Computed values

orthorhombic K₅Na₃Pt₄As₈ in No. 25; r²SCAN+rVV10; magnetic moment: 0.00 μB per atom
cubic CsLi₄F₅ in No. 216; HSE; magnetic moment: 0.00 μB per atom
orthorhombic Rb₃Cu₂Ti₂Cl₁₃ in No. 25, gap: HSE06, wavelength: 589, thickness: 500; r²SCAN+rVV10 with independent particles and HSE06's gap, where absorption reaches 1 per μm; photon energy at which absorption reaches 1 per μm: 1.36 eV
rhombohedral La₆ZnC₃ in No. 148; r²SCAN; volume: 27.7 Å³ per atom
alpha-CrO(OH) in No. 160; r²SCAN; volume: 8.7 Å³ per atom; vs expt.: volume 8.56 Å³/atom (300 K, diffraction)
CaMg2As2 in P-3m1; r²SCAN+rVV10; magnetic moment: 0.00 μB per atom
Sc2CuHg in Fm-3m; r²SCAN, quasi-harmonic to first order; mean linear thermal expansion at 300 K by r2SCAN: 13.6 10⁻⁶/K; mean linear thermal expansion from 300 to 1000 K by r2SCAN: 14.0 10⁻⁶/K; mean Grüneisen parameter at 300 K by r2SCAN: 1.76
cubic Mg₃TiH₈ in No. 221; r²SCAN; volume: 8.3 Å³ per atom
Yb6Ni3Al7O24 in C2/c; r²SCAN+U; formation energy: -3.01 eV per atom
orthorhombic LiBO₂(010) surface in No. 33; r²SCAN; semilocal ionisation energy: 7.17 eV; semilocal electron affinity: -1.68 eV
hexagonal Zr₂CAs in No. 194; the RPA on formation and cohesion (on PBEsol's orbitals) (remark: from hcp Zr and grey As); formation energy by the RPA: -1.12 eV per atom
monoclinic CaBe(CO₃)F₂ in No. 6; HSE; calculated least direct gap: 8.13 eV
hexagonal LuCdAl in No. 186; r²SCAN; magnetic moment: 0.00 μB per atom
orthorhombic FeTe in No. 67; r²SCAN linear response; magnon bandwidth by linear response: 247 meV; Curie-Weiss temperature by linear response: -629 K; magnon speed by linear response: 73.4 km/s; vs expt.: FeTe (tetragonal, between PbO (B10) and Cu2Sb (C38) types, P4/nmm): Curie-Weiss temperature -130 K (nominal formula, actual composition near FeTe0.9, magnetic susceptibility)
orthorhombic Cu₄FeS₅ in No. 36; GGA-PBE; largest atomic moment: 2.71 μB; magnetisation: 0.00 T; size of the spin polarisation at Fermi level: 0.0 %; lead of parallel spins over the best other order: -141 meV per magnetic atom
orthorhombic VMn₂Co₃As₃ in No. 59; r²SCAN; formation energy: -0.33 eV per atom
tetragonal BaSr₃Nb₂Mo₂O₁₂ in No. 81; r²SCAN; magnetic moment: 0.00 μB per atom
orthorhombic Ge₂Te₃ in No. 43; r²SCAN+rVV10; density: 5.04 g/cm³; energy above competing phases: 11 meV/atom; cohesive energy: 3.17 eV/atom
trigonal LaGeRuO₆ in No. 162; r²SCAN; formation energy: -2.13 eV per atom
cubic Lu₂Pt₆B in No. 225; r²SCAN; formation energy: -1.06 eV per atom
monoclinic SnHPO₄ in No. 14; r²SCAN+rVV10; formation energy: -1.91 eV per atom
orthorhombic TaOs in No. 62; GGA-PBE; formation energy: -0.19 eV per atom
La2MnN3 in Immm; HSE; calculated band gap: 0.77 eV
Y2SbO2 in I4/mmm; r²SCAN; density: 5.61 g/cm³; cohesive energy: 6.27 eV/atom; states at Fermi level: 0.13 per eV per atom
cubic Rb₂NiMnBr₆ in No. 225, compare: mixture; RPBE against the same mixture; energy in RPBE above the mixture of its competing phases: 51 meV per atom
monoclinic KCu₃Te₂ in No. 12; r²SCAN; calculated band gap: 0.88 eV
monoclinic CaNpF₆ in No. 11; r²SCAN; formation energy: -4.12 eV per atom
spinel FeCr₂S₄; r²SCAN+rVV10; density: 3.92 g/cm³; cohesive energy: 4.47 eV/atom; vs expt.: density 3.842 g/cm³ (daubréelite, calculated from X-ray cell)
orthorhombic NiF₄ in No. 64; r²SCAN (remark: the magnetic order is undecided); largest atomic moment: 0.58 μB; magnetisation: 0.00 T; size of the spin polarisation at Fermi level: 0.0 %; lead of parallel spins over the best other order: 0.0 meV per magnetic atom
KOH·2H2O in P4mm; PET-MAD, harmonic (on a structure that the potential relaxed and DFT didn't); lowest optical phonon at Γ (negative if imaginary) by a learned potential: 80 cm⁻¹; highest phonon at Γ without the LO shift by a learned potential: 3846 cm⁻¹; lowest phonon among the waves that double the cell (negative if imaginary) by a learned potential: 39 cm⁻¹; most imaginary phonon (negative, or 0 if there is none) by a learned potential: 0 cm⁻¹; top of the phonon spectrum by a learned potential: 3856 cm⁻¹; mean phonon frequency by a learned potential: 1046 cm⁻¹
tetragonal CsScS₂ in No. 122; G0W0 with the Bethe-Salpeter equation (from r²SCAN); calculated optical gap by G0W0 and the Bethe-Salpeter equation: 4.06 eV; energy of the lowest direct exciton by G0W0 and the Bethe-Salpeter equation: 4.06 eV; calculated binding energy of the exciton that the optical gap counts: 0.84 eV
tetragonal Ni₉H in No. 139; r²SCAN; energy above competing phases: 18 meV/atom; cohesive energy: 4.41 eV/atom; states at Fermi level: 1.14 per eV per atom